HSE06 hybrid DFT run on Ni-In-Sn compound Ni3InSn2 [P6/mmm, #191], under biaxial strain of +1.5% in the (0001) plane finished: DOS within ~0.2 eV of EF = 0.217 states/eV per atom, energy difference ΔE with respect to the unstrained lattice = 5.552 meV per atom, average in-plane stress (tensile positive) = 3.444 GPa
HSE06 hybrid DFT run on Lu-Sc-Zn-In compound LuScZnIn [I4/mmm, #139], under biaxial strain of -1.5% in the (110) plane finished: calculated E_gap = 0.00 eV
GW (G0W0@HSE06) run on Pt2GeO6 [C2/m] finished: calculated E_gap = 3.75 eV
DFT (PBEsol) run on Al4PAsSb2 [R3m, #160], +2.4% [1-100]/[11-20] shear strain (remark: without LO-TO splitting) finished: highest phonon wavenumber at q = 0 (without LO–TO splitting) = 415 cm⁻¹
MACE-MPA-0 (machine-learned potential) run on alpha-GeTe, +0.5% [1-100] uniaxial strain (remark: without LO-TO splitting) finished: highest phonon wavenumber at q = 0 (without LO–TO splitting) = 140 cm⁻¹; vs experiment: unstrained GeTe (rhombohedral, R3m): highest zone-centre phonon 140 cm⁻¹ (A1 mode, Raman)
SevenNet-l3i5 (machine-learned potential) run on Zr-Mo-Ag compound Zr2MoAg [P4/mmm, #123] (remark: doubtful: it relaxed to a cell whose proportions differ from the given one's by over 8%; without LO-TO splitting) finished: highest phonon wavenumber at q = 0 (without LO–TO splitting) = 183 cm⁻¹
DFT (PBEsol) run on InAu2AsTe4 [P1, #1] (remark: doubtful: the gap is so narrow that the bands may be inverted) finished: hole conductivity effective mass (directional harmonic mean) = 0.331 m_0
r2SCAN meta-GGA run on LiNbO3-type MgTiO3 [R3c, #161], -0.5% [0001] uniaxial strain (remark: without LO-TO splitting) finished: highest phonon wavenumber at q = 0 (without LO–TO splitting) = 794 cm⁻¹; vs experiment: unstrained MgTiO3 (R-3): highest zone-centre phonon 714 cm⁻¹ (powder, 293 K, Raman spectroscopy)
DFT (PBEsol) run on SrZnC2O6 [R-3], +1.5% biaxial strain in the (10-10) plane, other dimensions held finished: calculated Eg^dir = 4.662 eV
MS-B86bl run on α-Pt2Si finished: ΔEf = -0.75 eV per atom; vs experiment: formation enthalpy -213 kJ/mol (298 K)
DFT (PBEsol) run on K2Li2Cd2Se3S [C2, #5] finished: static dielectric constant ε0 = 13.0
r2SCAN meta-GGA run on Ta-Nb-Cu-In compound TaNb2Cu6In3 [Cmmm, #65] finished: volumetric mass density = 9.711 g cm⁻³, average distance from each atom to its closest neighbor = 2.739 Å, lattice parameter a = 4.145 Å, cell length b = 12.46 Å, cell parameter along the c axis = 7.234 Å, average Cu-site bond length (12 nearest neighbors) = 2.813 Å
DFT (PBEsol) run on Sn4Ge2SeTe5 [P3m1, #156] finished: V/N = 28.6 Å³/atom
MEAM (force field) run on D022 VNi3, under biaxial strain of -0.75% in the (001) plane (remark: without LO-TO splitting) finished: highest phonon wavenumber at q = 0 (without LO–TO splitting) = 430 cm⁻¹
mBEEF run on Cs2TlVSe4 (cesium thallium vanadium selenide) [I-42m, #121], at p = 2 GPa finished: V/N = 34.1 Å³/atom
DFT (PBEsol) run on ordered ZnS0.25Se0.75 [I-42m, #121], +1% [001] uniaxial strain (remark: without LO-TO splitting) finished: highest phonon wavenumber at q = 0 (without LO–TO splitting) = 297 cm⁻¹
mBJ run on LiAlI4 [I-4] (remark: doubtful) finished: hole conductivity effective mass (directional harmonic mean) = 1.786 m_0
r2SCAN meta-GGA run on Hg4CdSeTe4 [R3m, #160], +2.4% [11-20]/[0001] shear strain finished: energy difference ΔE with respect to the unstrained lattice = 0.694 meV per atom, shearing stress (τ) = 0.273 GPa
DFT (PBEsol) run on MnNi2O6 (manganese nickel oxide) [P-31m, #162] finished: net magnetic moment μ = 0.33 μ_B/atom
DFT (PBEsol) run on Ti-Nb-V-Bi compound Ti3NbV2Bi2 [I4mm, #107] finished: isotropic aggregate VP = 4.670 km/s, polycrystalline transverse sound velocity = 2.293 km/s, Debye temperature from elastic constants = 295.4 K
HSE06 hybrid DFT run on MgZn4SSe4 [I-4m2, #119], with the lattice vectors of CdZn4SSe4 finished: average distance from each atom to its closest neighbor = 2.467 Å, average Mg-site bond length (4 nearest neighbors) = 2.570 Å
HSE06 hybrid DFT run on Ag-Ir-Cu-Al compound Ag2IrCuAl2 [F222, #22] (remark: without LO-TO splitting) finished: highest phonon wavenumber at q = 0 (without LO–TO splitting) = 387 cm⁻¹
BLYP run on FeAuF6 (iron gold fluoride) [R-3, #148], (10-10) biaxial strain, ε∥ = +1.6%, ε⊥ = 0 finished: max. atomic spin moment ms = 3.754 μB
DFT-LDA run on MgTi2O4 spinel [Fd-3m, #227], +1% [001] uniaxial strain finished: DOS within ~0.4 eV of EF = 0.584 states/eV per atom
r2SCAN meta-GGA run on ordered MgS0.25Te0.75 [Cm, #8], under biaxial strain of -1% in the (001) plane finished: lowest optical phonon frequency at Γ (imaginary shown as negative) = 43.41 cm⁻¹, average high-frequency dielectric constant = 4.778, directionally averaged long-wavelength refractive index = 2.186
r2SCAN meta-GGA run on NaF (sodium fluoride) [P6_3/mmc, #194] finished: V/N = 14.6 Å³/atom; vs experiment: NaF (Fm-3m): volume 12.44 Å³/atom (303 K, diffraction)
Tersoff (force field) run on ordered Ge0.25Si0.75 [Cmcm, #63], under biaxial strain of -0.75% in the (001) plane finished: energy difference ΔE with respect to the unstrained lattice = 1.424 meV per atom, average in-plane stress (tensile positive) = -1.489 GPa
DFT (PBEsol) run on B2 PdIn, under biaxial strain of +2% in the (111) plane finished: V/N = 17.5 Å³/atom
r2SCAN meta-GGA run on NiTe (nickel telluride) [R3m, #160], with the lattice vectors of PdTe (remark: without LO-TO splitting) finished: highest phonon wavenumber at q = 0 (without LO–TO splitting) = 174 cm⁻¹
DFT-LDA run on face-centered cubic Ag, +1% [110] uniaxial strain finished: calculated E_gap = 0.00 eV; vs experiment: unstrained Ag (Fm-3m): band gap 0 eV (a metal, no gap)
DFT-LDA run on Tl2AsBi [I-42d, #122] (remark: doubtful: it includes the strain energy of another functional's geometry) finished: ΔEf = 0.20 eV per atom
DFT (PBEsol) run on GeSiN2O [Cc, #9] (remark: without LO-TO splitting) finished: highest phonon wavenumber at q = 0 (without LO–TO splitting) = 982 cm⁻¹